According to rVV10, triclinic C18H12Br4 [P-1] has a calculated minimum direct energy gap of 1.223 eV.
At the DFT (PBEsol) level, tetragonal TiErSi [P4/nmm] (remark: doubtful: the cells may be in different spin or electronic states, so their differences needn't come from the stated change) shows a net magnetization of 0.90 μB/atom.
According to HSE12, β-acetonitrile (C2H3N) has a calculated minimum direct energy gap of 8.883 eV.
At the Hartree-Fock level, orthorhombic Ti2ZrBa3O9 [Amm2] shows a calculated VBM–CBM gap of 12.40 eV.
According to DFT (PBEsol), monoclinic TaLaBa2O6 [C2/m] (uniaxially strained by +0.5% along [100]) has a ΔE vs. the undeformed cell of 0.152 meV per atom and a uniaxial stress (tension positive) of 0.769 GPa.
According to r2SCAN+rVV10, trigonal SnHf2S4Se2 [P3m1] ((0001) in-plane biaxial strain of -0.75%) has a ΔE vs. the undeformed cell of 1.486 meV per atom and an average in-plane stress (σxx + σyy)/2 (tensile > 0) of -1.283 GPa.
According to r2SCAN+rVV10, CdGe3Zn2O6 [Cmm2] has a V/N of 14.3 Å3/atom.
According to SOGGA, hexagonal ScP [P-6m2] has a V/N of 18.8 Å3/atom. As measured, ScP (Fm-3m) has a volume of 18.74 Å³/atom (diffraction).
At the PBEsol+U level, trigonal VMnInF6 [P312] (uniaxially strained by -3.6% along [11-20]) shows a net magnetization of 0.78 μB/atom.
At the SevenNet-l3i5 (machine-learned potential) level, Ag3Mn3VS8 [R-3m] (+1.5% biaxial strain in the (0001) plane, other dimensions held) shows a ΔE vs. the undeformed cell of 3.766 meV per atom and an average in-plane stress (σxx + σyy)/2 (tensile > 0) of 2.095 GPa.
According to DFT (PBEsol), Li2TaBiO6 [R3] (+1.5% shear strain between [0001] and [11-20]) has an optical absorption threshold at 10 per micron of 2.213 eV, a reflectance R at λ = 589 nm of 28.24 %, an index of refraction n for 589 nm light of 3.242, an extinction coefficient at 589 nm of 0.274, an index of refraction n for 193 nm light of 1.683 and an extinction coefficient at 193 nm of 1.211.
At the HSE06 hybrid DFT level, tetragonal Ag2RbCsBr6 [P4/mmm] (ordered, space group P4/mmm, 33% unlike pairs) (remark: doubtful: it includes the strain energy of another functional's geometry) shows an energy relative to the I-4m2 ordering of 0.376 meV per atom.
According to PET-MAD-S 1.6 (machine-learned potential), tetragonal Al3LaMg4 [P4/mmm] ((100) in-plane biaxial strain of -1%) has a V/N of 23.6 Å3/atom.
According to HSE06 hybrid DFT, β-cristobalite SiO2 [I-42d] (+1.2% biaxial strain in the (100) plane) has a calculated VBM–CBM gap of 7.45 eV. In experiments on unstrained SiO2 (phase not stated), the band gap is 9.0 eV (indirect).
At the MACE-MPA-0 (machine-learned potential) level, VGaO3 [P63/mmc] shows a shear modulus (VRH average) of 70.44 GPa, a VRH Young's modulus of 186.7 GPa, a c11 of 282.7 GPa, a c12 of 178.1 GPa, a c13 of 114.4 GPa and a c33 of 242.9 GPa.
At the DFT (PBEsol) level, cubic K3SeF [Pm-3m] (constrained to the K3TeF lattice) shows a B0 of 16 GPa.
At the HSE06 hybrid DFT level, MnP-type MoAs [Pnma] ((001) in-plane biaxial strain of -1%) shows a density of states within about 0.2 eV of the Fermi energy of 0.334 states/eV per atom, a ΔE vs. the undeformed cell of 2.928 meV per atom and an average in-plane stress (σxx + σyy)/2 (tensile > 0) of -2.950 GPa.
According to r2SCAN meta-GGA, orthorhombic Mg2GeO4 [Cmc21] (constrained to the Mg2SiO4 lattice) has a calculated VBM–CBM gap of 4.92 eV. In experiments on Mg2GeO4 (spinel, Fd-3m), the optical gap is 5.1 eV (film, spectroscopic ellipsometry).
According to SevenNet-0 (machine-learned potential), rhombohedral BiScCd2O6 [R3] has a V/N of 13.5 Å3/atom.
According to r2SCAN meta-GGA, orthorhombic NiCoFeV [Pmmm] (remark: doubtful) has a lowest optical-branch frequency at the BZ center (negative for an imaginary mode) of 200.0 cm⁻¹.
According to DFT (PBEsol), monoclinic Al3GaAs2P2 [Pm] (uniaxially strained by -1.5% along [010]) has a V/N of 21.4 Å3/atom.
According to MVS, Hf2AgAs4 [P-4m2] has a density of states within about 0.2 eV of the Fermi energy of 0.127 states/eV per atom.
At the PBEsol+U+D3(BJ)-ATM level, δ-UGd6O12 shows a max. atomic spin moment ms of 6.826 Bohr magnetons.
According to r2SCAN+D3(BJ), tetragonal NaHS [P4/nmm] has an optical absorption threshold at 10 per micron of 5.505 eV, a reflectance R at λ = 589 nm of 8.530 %, an index of refraction n for 589 nm light of 1.825, an extinction coefficient at 589 nm of 0.000, an index of refraction n for 193 nm light of 2.265 and an extinction coefficient at 193 nm of 0.733.